Simulation summary

PBEsol run on RbLuF4 [R-3m], Ba substituting for Rb, 1 in 4 finished: lattice constant a = 3.928 Å, lattice constant c = 21.85 Å, mean distance from the doped site to its 6 nearest neighbours = 2.650 Å, change in volume per atom = 2.337 %
PBE run on LaMn2Si2 [I4/mmm] finished: lattice constant a = 4.010 Å, lattice constant c = 10.63 Å, density = 5.924 g/cm³, mean distance to the nearest neighbour = 2.537 Å, shortest distance between two atoms = 2.385 Å [measured: a = 4.116, c = 10.615 Å (295 K, powder X-ray diffraction)]
PBE+D3(BJ) run on NbMoS4 [P-6m2, No. 187], vanadium at the Nb position, substituted fraction x = 1/4 finished: lattice constant a = 3.205 Å, lattice constant c = 11.93 Å, mean distance from the doped site to its 6 nearest neighbours = 2.373 Å, change in volume per atom = -1.444 %
PBE run on marcasite iron disulphide [Pnnm, No. 58], Bi at the S position, +2% biaxial strain in the (001) plane, 1/16 doping finished: lattice constant a = 4.525 Å, lattice constant b = 5.519 Å, lattice constant c = 3.416 Å, mean distance from the doped site to its 4 nearest neighbours = 2.491 Å, change in volume per atom = 1.727 %